We ran GGA-PBEsol on In3 N1 P2 Sc6 (space group C2/m) and found that its bulk modulus B is 80 GPa. We ran HSE06 hybrid DFT on K2 Pt1 S2 (space group Immm) and found that its mean atomic volume is 24.4 A^3/atom. When it is measured, the volume is 23.82 Å³/atom (diffraction). When In2 Ir3 Zr2 (space group R3̄m) is calculated with mBEEF, the mean atomic volume is 18.7 A^3/atom. We ran SCAN+rVV10 on In2S3 (space group C2/m) and found that its mean atomic volume is 22.7 A^3/atom. In experiments on In2S3 (R-3c), the volume is 21.83 Å³/atom (diffraction). When Pb1 S3 Se1 Zn2 (space group Cm) is calculated with PBE0, the computed Eg^dir is 2.165 eV. When Pd1 V1 (space group Pmma) (under uniaxial strain of +1.5% in the [100] direction) is calculated with r2SCAN meta-GGA (remark: without LO-TO splitting), the highest phonon wavenumber at q = 0 (without LO–TO splitting) is 233 cm⁻¹. We ran r2SCAN meta-GGA on Br1 Cl3 Cs1 Cu2 Rb1 (space group Cm) and found that its CBM effective mass is 0.38 m_0. When Ni3SnN (space group Pm-3m) is calculated with HSE06 hybrid DFT, the computed bandgap energy is 0.00 eV. When Hf1 Zn2 (space group P3̄m1) is calculated with r2SCAN meta-GGA, the ρλ along the c-axis is 26.67 10⁻¹⁶ Ω m². When Bi1 In1 Na2 Te4 (space group P2/m) is calculated with r2SCAN meta-GGA, the min. optical phonon freq. at Γ (imag. as negative) is 37.54 cm⁻¹. We ran MVS on K1 Sb1 Te2 (space group R3̄m) and found that its CBM effective mass is 0.22 m_0. We ran r2SCAN meta-GGA on Pb1 S1 Se1 (space group Pmn2₁) (remark: doubtful: the cell and its end members may not have kept one structure) and found that its excess enthalpy over a mechanical mixture of Pnnm PbSe₂ and Pnnm PbS₂ is 9.325 meV atom⁻¹. When Rh1 Ti3 (space group Pm3̄m) is calculated with GGA-PBEsol, the min. optical phonon freq. at Γ (imag. as negative) is 59.62 cm⁻¹. When Al1 Ga3 P4 (space group P4̄m2) is calculated with optB88-vdW, the mean atomic volume is 20.8 A^3/atom. We ran HSE06 hybrid DFT on Co1 H6 La1 (space group R3̄m) (-1% (0001) biaxial strain) and found that its computed bandgap energy is 3.12 eV. We ran PET-OMat-S (machine-learned potential) on Cd7S4Se3 (space group R3m) and found that its formation energy is -0.63 eV/atom. We ran PET-OMAD-S (machine-learned potential) on Au2 Ga2 Mg1 Sr1 (space group P3̄m1) and found that its C44 is 25.02 GPa, its isotropic Poisson ratio (VRH) is 0.289, its longitudinal wave speed cL in a polycrystal is 3.529 km/s, its polycrystalline shear wave velocity is 1.921 km/s and its θD from the mean sound velocity is 231.8 K. When Al3 Ga1 In2 N6 (space group P31m) is calculated with r2SCAN meta-GGA, the CBM effective mass is 0.20 m_0. We ran GGA-PBEsol on MgCd2S3 (space group Immm) and found that its mean atomic volume is 19.0 A^3/atom. When TlF (space group P4/nmm) (at 1 GPa) is calculated with HSE06 hybrid DFT, the computed Eg^dir is 3.745 eV. When Zr3TaN (space group Pm-3m) is calculated with SevenNet-0 (machine-learned potential), the longitudinal wave speed cL in a polycrystal is 5.088 km/s, the polycrystalline shear wave velocity is 2.477 km/s and the θD from the mean sound velocity is 311.8 K. We ran GGA-PBEsol on Co1 Ga1 Ni1 Zn1 (space group I4̄m2) and found that its ρ_calc is 9.136 g cm⁻³, its ⟨dNN⟩ is 2.462 Å, its a-axis lattice constant is 4.024 Å, its lattice parameter c is 5.674 Å and its ⟨d⟩ from the Ga site to its 12 NNs is 2.588 Å. When Cu1 F6 Ge1 (space group P1̄) (-1.5% (001) biaxial strain) is calculated with SevenNet-0 (machine-learned potential), the mean atomic volume is 12.4 A^3/atom. When Na2HgSiS4 (space group I-42m) (-4.5% uniaxial strain along [110]) is calculated with DFT-LDA, the mean atomic volume is 22.6 A^3/atom. When AlNbO4 (space group F-43m) is calculated with HSE06 hybrid DFT, the isotropic Poisson ratio (VRH) is 0.396, the longitudinal wave speed cL in a polycrystal is 7.836 km/s, the polycrystalline shear wave velocity is 3.249 km/s and the θD from the mean sound velocity is 382.7 K. When Ba1 I2 Pt2 Sr3 (space group Pm) is calculated with GGA-PBEsol, the density of electronic states g(E) within roughly 0.4 eV on either side of the Fermi level is 0.431 states/eV per atom, the Hill shear modulus is 15.55 GPa, the Young's modulus (Voigt–Reuss–Hill average) is 40.22 GPa, the largest normal-mode wavenumber at the simulation cell's Brillouin-zone center is 142.0 cm⁻¹, the excess enthalpy over a mechanical mixture of P21/m Sr₂PtI and P21/m Ba₂PtI is 13.00 meV atom⁻¹ and the isotropic Poisson ratio (VRH) is 0.293. When galena (PbS) is calculated with MACE-MPA-0 (machine-learned potential) (remark: without LO-TO splitting), the highest phonon wavenumber at q = 0 (without LO–TO splitting) is 24 cm⁻¹. When it is measured, the highest zone-centre phonon is 65 cm⁻¹ (at 300 K). When H1 Sc1 Se1 (space group P6̄m2) is calculated with GGA-PBEsol, the formation energy is -1.36 eV/atom. When Ag1 Al1 (space group P4/nmm) is calculated with r2SCAN meta-GGA, the a-axis lattice constant is 3.453 Å, the lattice parameter c is 5.536 Å, the ρ_calc is 6.786 g cm⁻³, the ⟨dNN⟩ is 2.722 Å and the mean bond length at the Ag site for 6-fold coordination is 2.750 Å. When α-O (space group C2/m) is calculated with HSE06+D3(BJ), the mean atomic volume is 18.7 A^3/atom. We ran GGA-PBEsol on Ca6 S5 Se1 (space group C2/m) and found that its mean atomic volume is 22.8 A^3/atom. We ran DFT-LDA on Ag1 O4 V1 Zn1 (space group I4̄) and found that its bulk modulus B is 72 GPa.